VMoO5 in I4mm / revTPSS / DOS within ~0.2 eV of EF 0.297 states/eV per atom
Hf2Ti2C3N in R-3m, +2% biaxial strain in the (0001) plane / GGA-PBEsol / DOS within ~0.2 eV of EF 0.154 states/eV per atom / strain energy Es 15.17 meV per atom / average in-plane normal stress (+ tensile, − compressive) 10.93 GPa
NiCoO2 in R-3m, in the unit cell of PtCoO2 / GGA-PBE (remark: doubtful) / DOS within ~0.2 eV of EF 0.789 states/eV per atom / spin polarization ratio near the Fermi energy -30.19 %
MgRh in Pm-3m, in the unit cell of MgAg / r²SCAN (remark: doubtful) / DOS within ~0.2 eV of EF 0.650 states/eV per atom
Ba2ZrNbO6 in P4/mmm, -2.4% biaxial strain in the (100) plane, other dimensions held / GGA-PBE / DOS within ~0.2 eV of EF 0.196 states/eV per atom
BaSrCu2O4 in Amm2, +1.6% uniaxial strain along [100], other dimensions held / GGA-PBE / DOS within ~0.2 eV of EF 0.185 states/eV per atom / strain energy Es 1.507 meV per atom / uniaxial stress (+ tensile, − compressive) 2.461 GPa
InGaN2 in P4/mmm / revPBE (remark: doubtful) / DOS within ~0.2 eV of EF 0.125 states/eV per atom
Sn5Ge2Si3 in R3m, -1.5% uniaxial strain along [0001] / PBEsol+SOC (remark: doubtful) / DOS within ~0.2 eV of EF 0.108 states/eV per atom
PdCuAuSn in Pmm2, ε_biax = -3.6% in the (100) plane / GGA-PBE / DOS within ~0.2 eV of EF 0.354 states/eV per atom / strain energy Es 23.68 meV per atom / average in-plane normal stress (+ tensile, − compressive) -6.901 GPa
rock salt LaTe / LDA / DOS within ~0.2 eV of EF 0.555 states/eV per atom / mean Fermi velocity ⟨vF⟩ 8.507 10⁵ m/s
Ti2CN in R-3m / GGA-PBE / DOS within ~0.2 eV of EF 0.346 states/eV per atom
Ni in Fm-3m / GGA-PBEsol / DOS within ~0.2 eV of EF 1.721 states/eV per atom / mean Fermi velocity ⟨vF⟩ 2.779 10⁵ m/s / spin polarization ratio near the Fermi energy -79.21 % / maximum local spin moment 0.658 μB; vs experiment: ordered moment = 0.62 μB (for Ni, neutron scattering)
InSbS4 in Cmmm, in the unit cell of InSbSe4 / GGA-PBEsol (remark: doubtful) / DOS within ~0.2 eV of EF 0.550 states/eV per atom
ScIrSi3 in I4mm / GGA-PBEsol / DOS within ~0.2 eV of EF 0.322 states/eV per atom
NiAs-type MoN in P63/mmc / GGA-PBEsol / DOS within ~0.2 eV of EF 0.466 states/eV per atom / mean Fermi velocity ⟨vF⟩ 6.956 10⁵ m/s
Fe2Co3Ag3 in P4mm, +1.5% uniaxial strain along [001] / GGA-PBEsol / DOS within ~0.2 eV of EF 0.785 states/eV per atom / maximum local spin moment 2.828 μB
HfWS4 in C2/m, on the lattice of HfZrS4 / rev-vdW-DF2 / DOS within ~0.2 eV of EF 0.735 states/eV per atom
Ta2TiCN2 in Amm2 / GGA-PBE / DOS within ~0.2 eV of EF 0.490 states/eV per atom
Fe5Co2 in Fmmm, +0.8% biaxial strain in the (001) plane / GGA-PBEsol (remark: doubtful) / DOS within ~0.2 eV of EF 0.832 states/eV per atom
TaP in P-6m2 / revPBE / DOS within ~0.2 eV of EF 0.142 states/eV per atom
Ti2Si3C3Sn2 in R3m / LDA / DOS within ~0.2 eV of EF 0.562 states/eV per atom / maximum local spin moment 0.000 μB
LiNbSO in Pmm2, under uniaxial strain of -2.4% in the [100] direction / GGA-PBEsol / DOS within ~0.2 eV of EF 0.296 states/eV per atom / mean Fermi velocity ⟨vF⟩ 2.777 10⁵ m/s
Cd3SSe2 in I4/mmm / optB88-vdW / DOS within ~0.2 eV of EF 0.244 states/eV per atom
FeAu3 in Pm-3m / GGA-PBEsol (remark: not the ground state) / DOS within ~0.2 eV of EF 1.518 states/eV per atom / spin polarization ratio near the Fermi energy -81.68 % / elastic stiffness constant C11 171.5 GPa / elastic stiffness constant C12 162.8 GPa / elastic stiffness constant C44 -4.00 GPa / maximum local spin moment 3.017 μB; vs experiment: FeAu3 (alloy, Fm-3m): ordered moment = 3 μB (for Fe, SQUID magnetometry)
Ti4WC2N3 in R3m / TPSS / DOS within ~0.2 eV of EF 0.413 states/eV per atom
Sn5C3 in Pmm2 / GGA-PBE / DOS within ~0.2 eV of EF 0.166 states/eV per atom
MnFePtCo5 in Pmmm, under uniaxial strain of -2.4% in the [001] direction / BLYP / DOS within ~0.2 eV of EF 1.526 states/eV per atom / spin polarization ratio near the Fermi energy -0.32 % / maximum local spin moment 2.473 μB
VFeC in P3m1, +1.6% [0001] uniaxial strain, lateral dimensions fixed / PW91 / DOS within ~0.2 eV of EF 0.897 states/eV per atom / mean Fermi velocity ⟨vF⟩ 2.337 10⁵ m/s / spin polarization ratio near the Fermi energy 21.91 % / maximum local spin moment 1.174 μB
Ti4C3N in R-3m, in the unit cell of Hf4C3N / GGA-PBE / DOS within ~0.2 eV of EF 0.241 states/eV per atom
LaYGa2S6 in P4/mmm / GGA-PBEsol / DOS within ~0.2 eV of EF 0.229 states/eV per atom
Fe in Fm-3m / LDA / DOS within ~0.2 eV of EF 1.559 states/eV per atom / mean Fermi velocity ⟨vF⟩ 3.877 10⁵ m/s / isotropic shear modulus μ (Hill approximation) 206.8 GPa / Hill Young's modulus EH 517.7 GPa / elastic stiffness constant C11 514.6 GPa / elastic stiffness constant C12 263.8 GPa; vs experiment: Fe (Im-3m): Young's modulus = 212 GPa (polycrystal, 293 K, flexural resonance); Fe (α, Im-3m): shear modulus = 82 GPa (293 K)
ZrVWC2 in R3m, ε_biax = +2.4% in the (0001) plane / TPSS (remark: doubtful: the k-mesh, or the interpolation on it, may be too coarse) / DOS within ~0.2 eV of EF 0.315 states/eV per atom